Crystal, Space group, System, Functional, Remark, Conduction band minimum below the vacuum level [eV], experiment
2H-LiNbS2(11-20) slab, -, 8.4-Å-thick slab, HSE06@PBE, -, 3.66, -
AgGaO2(11-20) slab, "P3m1, trigonal", 9.4-Å-thick slab, GGA-PBE, -, 5.61, -
Sb2Te3, "Pnma, orthorhombic", "isolated sheet, 1L nanosheet", PBE+D3(BJ), -, 3.99, -
SnO, "Pmn21, orthorhombic", "isolated sheet, 1L nanosheet", optB88-vdW, -, 2.84, "SnO (P4/nmm): electron affinity = 3.8 eV (printed film about 4 nm thick, UPS)"
GaSe, "C2/m, monoclinic", "isolated sheet, layer count 2", DFT-LDA, -, 4.08, GaSe (phase not stated): electron affinity = 3.35 eV
B2NP(11-20) slab, "R3m, rhombohedral", 7.3-Å-thick slab, GGA-PBEsol, -, 4.92, -
Ga5P2As3, Imm2, "(100) surface, 7.9 Å film", DFT-LDA, -, 4.32, -
HgZnSeTe(11-20) slab, "P3m1, trigonal", 6.5-Å-thick slab, GGA-PBEsol, -, 4.12, -
Ba2ZnMoO6, Fm-3m, "(110) surface, 11.6 Å film", r2SCAN meta-GGA, -, 3.48, -
CoNiB2, Amm2, "(110) surface, 4.1 Å film", GGA-PBEsol, -, 5.37, -
NaNbO3, R3c, "(11-20) surface, 10.8 Å film", PBE0@PBE, -, 2.90, -
ordered PbS0.5Se0.5(1 1 0) slab, "P4/mmm, tetragonal", 12.0-Å-thick slab, DFT-LDA, -, 3.67, -
K2SiF6, -, "thin (110)-oriented layer, ca. 12 Å thick", HSE06 hybrid DFT, -, 1.29, -
ordered In0.5Ga0.5Se, "P3m1, trigonal", "isolated sheet, layer count 2", vdW-DF-C09, -, 4.70, -
trigonal LiNbO3(11-20) slab, -, 5.2-Å-thick slab, WC, -, 2.82, LiNbO3 (R3c): electron affinity = 1.5 eV
AlNbO4, Pbcn, "(010) surface, 11.3 Å film", r²SCAN+D3(BJ), -, 3.91, -
rutile SnO2(1 0 0) slab, -, 7.3-Å-thick slab, GGA-PBE, -, 6.43, "SnO2 (rutile, P42/mnm): electron affinity = 4.5 eV (approximate, from conduction band minimum versus vacuum)"
CuIn2PS2(1 0 0) slab, "I-4m2, tetragonal", 8.0-Å-thick slab, GGA-PBEsol, -, 4.53, -
tetragonal PbWO4(0 0 1) slab, -, 11.9-Å-thick slab, PBE0@PBE, -, 3.20, -
GeSc2SeTe3(0 1 0) slab, "Imm2, orthorhombic", 5.9-Å-thick slab, GGA-PBEsol, -, 4.13, -
MoSeTe, P63mc, "sheet, 3 layers", MS2, doubtful, 5.60, -
Ga8Te3SeS4, -, isolated sheet, r2SCAN meta-GGA, doubtful, 3.78, -
CsNa2BO3(1 0 0) slab, "Pmmn, orthorhombic", 14.7-Å-thick slab, GGA-PBE, -, 2.04, -
AlN, -, "thin (11-20)-oriented layer, approximately 8 Å thick, with Sc on the outermost Al sites", vdW-DF-cx, -, 1.19, -
ordered In0.5Ga0.5Te(11-20) slab, "R-3m, rhombohedral", 4.3-Å-thick slab, r2SCAN meta-GGA, -, 4.72, -
In5GaTe5Se, -, sheet, SCAN, -, 4.17, -
PbSe, Cmcm, "sheet, 1 layer", DFT-LDA, -, 3.48, PbSe (Fm-3m): electron affinity = 4.2 eV
NaMo3Se3, P63/m, "(0001) surface, 9.0 Å film", GGA-PBE, -, 4.42, -
AlSb(1 1 0) slab, -, 6.5-Å-thick slab, HSE06 hybrid DFT, -, 4.95, "electron affinity = 3.6 eV ((110) face, photoelectric threshold minus the band gap)"
ordered W0.5Mo0.5S2, "Cm, monoclinic", "isolated sheet, layer count 2", PBE+D3(BJ), doubtful, 3.98, -
LuTaO4(0 1 0) slab, "Pc, monoclinic", 10.1-Å-thick slab, r2SCAN meta-GGA, -, 3.46, -
Li2O(1 1 1) slab, "Fm-3m, cubic", 10.6-Å-thick slab, PBE+D3(BJ), -, 0.96, -